LDA predicts that BaNiCu2 (R3m) (-2% biaxial strain in the (0001) plane) has a calculated bandgap of 0.0 eV.
r2SCAN gives barium platinum nickel selenide (Ba2PtNiSe6) (Fm-3m, #225) a density of states within about 0.2 eV of the Fermi energy of 0.887 states/eV per atom, an arithmetic mean of the Voigt and Reuss shear moduli of 8.23 GPa, an E_Hill of 23.72 GPa, a single-crystal elastic constant C11 of 87.84 GPa, a single-crystal elastic constant C12 of 56.94 GPa and a single-crystal elastic constant C44 of 5.25 GPa.
PBEsol predicts that cobalt rhodium bromide (CoRhBr6) (R-3, #148) has a magnetic moment per atom of 0.5 Bohr magnetons per atom.
HSE06 gives GeSn2Zn3O6 (P4mm, #99) (at 1 GPa) a calculated bandgap of 2.2 eV.
PET-OMat-S (machine-learned potential) gives Mg4Pd3Zn intermetallic (R-3m, #166) a single-crystal elastic constant C44 of 24.61 GPa, a Poisson's ratio (Hill) of 0.354, a longitudinal sound velocity vl (polycrystalline) of 4.383 km/s, a speed of sound (shear waves, polycrystal) of 2.085 km/s and a ΘD (elastic) of 274.1 K.
PBEsol+DMFT predicts that MoZr2N (Immm) has a largest lasting magnetic moment of any d shell in the paramagnetic regime of 0.172 Bohr magnetons, a largest instantaneous d-electron local moment of 1.789 Bohr magnetons and a m*/m_band of 1.088.
r2SCAN+rVV10 gives C10H14MgN4O8 (P-1) (at 1 GPa) a V/N of 9 Å³/atom. Experiment gives C10H14MgN4O8 (P-1) at ambient pressure a volume of 9.69 Å³/atom (293 K, diffraction).
SevenNet-0 (machine-learned potential) predicts that Ti5Cr intermetallic (Cmmm, #65) has a V/N of 16 Å³/atom.
PBEsol gives calcium thioaluminate (CaAl2S4) (I422, #97) (+0.8% uniaxial strain along [100]) a lowest Γ-point phonon frequency excluding acoustic modes (imaginary reported as negative) of 73.54 1/cm, an average ε∞ of 5.258 and a directionally averaged long-wavelength refractive index of 2.293.
BEEF-vdW gives KHBr2 (I4/mcm) a single-crystal elastic constant C13 of 5.52 GPa, a single-crystal elastic constant C33 of 17.49 GPa, a single-crystal elastic constant C44 of 4.51 GPa, a Poisson's ratio (Hill) of 0.272, a longitudinal sound velocity vl (polycrystalline) of 2.708 km/s and a speed of sound (shear waves, polycrystal) of 1.517 km/s.
HSE06 gives indium silver antimonide (In2AgSb) (P4/mmm, #123) a calculated bandgap of 0.0 eV.
PBEsol+DMFT gives MnSnSb2O8 (Cmmm, #65) (remark: not the ground state) a largest lasting magnetic moment of any d shell in the paramagnetic regime of 4.806 Bohr magnetons and a largest instantaneous d-electron local moment of 4.826 Bohr magnetons.
MGGAC predicts that ScBN2 (P3m1) has a mh* (harmonic average over directions) of 1.058 m₀.
r2SCAN predicts that β-MoSi2 (P6222) (-1.5% uniaxial strain along [11-20], other dimensions held) (remark: doubtful: the gap is so narrow that the bands may be crossed or inverted) has a calculated minimum direct band gap of 0.696 eV.
HSE06 predicts that TaMnNiRh intermetallic (I-4m2, #119) (+0.75% uniaxial strain along [001]) (remark: doubtful: it relaxed to a cell whose proportions differ from the given one's by over 8%) has a density of states within about 0.4 eV of the Fermi energy of 0.330 states/eV per atom, a max. atomic spin moment ms of 4.255 Bohr magnetons, a strain energy of 0.477 meV/atom and a uniaxial stress (tension positive) of 1.522 GPa.
MACE-MPA-0 (machine-learned potential) predicts that CrRh2Ni9 intermetallic (P4/mmm, #123) has a lowest Γ-point phonon frequency excluding acoustic modes (imaginary reported as negative) of 98.49 1/cm.